Calculated properties

compound  symmetry  system  functional  remark  result  experimental value
TaNbO5  C2  -  GW (G0W0 from r2SCAN)  -  calculated widest gap near the Fermi level 4.221 eV; calculated gap between filled and empty levels 4.221 eV  -
GaAl6P4As3  R3m  neutral H interstitial, 42-atom cell  M08-SO  doubtful  calculated widest gap near the Fermi level 1.595 eV; net spin moment of the cell 0.500 μB; largest spin moment on one atom 0.097 μB  -
Al2SiTe  I-42d  -  DD-r2SCANH  -  calculated widest gap near the Fermi level 1.738 eV; calculated gap between filled and empty levels 1.738 eV  -
Cd4SeTe3  P-4m2  neutral Te vacancy (site 2 of 2), calculated in a cell of 32 atoms  TASK  -  calculated widest gap near the Fermi level 1.494 eV; calculated gap between filled and empty levels 1.494 eV  -
Bi4Sb2S2Te7  -  Cd on the Bi site (site 2 of 4) in a sheet, 12.5% Cd doping  HSE06  doubtful: the k-mesh, or the interpolation on it, may be too coarse  calculated widest gap near the Fermi level 1.126 eV  -
Zn4S3Se  Cm  -  MS-B86bl  -  calculated widest gap near the Fermi level 2.075 eV; calculated gap between filled and empty levels 2.075 eV  -
Y2ScAlN4  C2/m  La on the Y site, substitution level 1/8  HSE06  doubtful: the cells may differ in a second way, such as a distortion that only some of them made, so their differences needn't come from the stated change  calculated widest gap near the Fermi level 1.570 eV; calculated gap between filled and empty levels 1.570 eV  -
1T-PtS2  -  Pd on the Pt site, 16.7% Pd doping  HSE06+D3(BJ)  doubtful: it relaxed to a cell whose proportions differ from the given one's by over 8%  calculated widest gap near the Fermi level 0.341 eV; calculated gap between filled and empty levels 0.341 eV  undoped PtS2 (P-3m1): band gap 0.95 eV
hexagonal perovskite BaNiO3  -  -  r2SCAN+rVV10  -  calculated widest gap near the Fermi level 1.639 eV; calculated gap between filled and empty levels 1.639 eV  -
Sc4HfTiO10  Cm  -  HSE06  -  calculated widest gap near the Fermi level 4.989 eV; calculated gap between filled and empty levels 4.989 eV  -
CdZnTe2  Cm  Al on the Zn site (site 3 of 4), substitution level 1/12  SG4  doubtful: the cell, or its vacuum, may be too small for this result  calculated widest gap near the Fermi level 0.393 eV  -
K2MoO2S2  C2/c  Te on the S site, substitution level 1/8  DSH  -  calculated widest gap near the Fermi level 3.614 eV; calculated gap between filled and empty levels 3.614 eV  -
KB2TaO6  Pmn21  -  HSE06  -  calculated widest gap near the Fermi level 5.272 eV; calculated gap between filled and empty levels 5.272 eV  -
Pb4SnS4Se  C2/m  neutral antisite Sn on the Pb sublattice (next to 6 S), calculated in a cell of 30 atoms  LDA  doubtful: the cells may differ in a second way, such as a distortion that only some of them made, so their differences needn't come from the stated change  calculated widest gap near the Fermi level 0.341 eV; calculated gap between filled and empty levels 0.341 eV  -
hexagonal perovskite Ba5Nb4O15  -  Ta on the Nb site (3-fold site), substitution level 1/4  LDA  -  calculated widest gap near the Fermi level 2.619 eV; calculated gap between filled and empty levels 2.619 eV  Ba5Nb4O15 (P-3m1): optical gap 3.91 eV (at an unstated temperature, from the onset of diffuse reflectance, on a powder)
In5AlP6  C2  neutral In vacancy (site 2 of 3), calculated in a cell of 36 atoms  HSE06  -  calculated widest gap near the Fermi level 1.552 eV; calculated gap between filled and empty levels 0.000 eV  -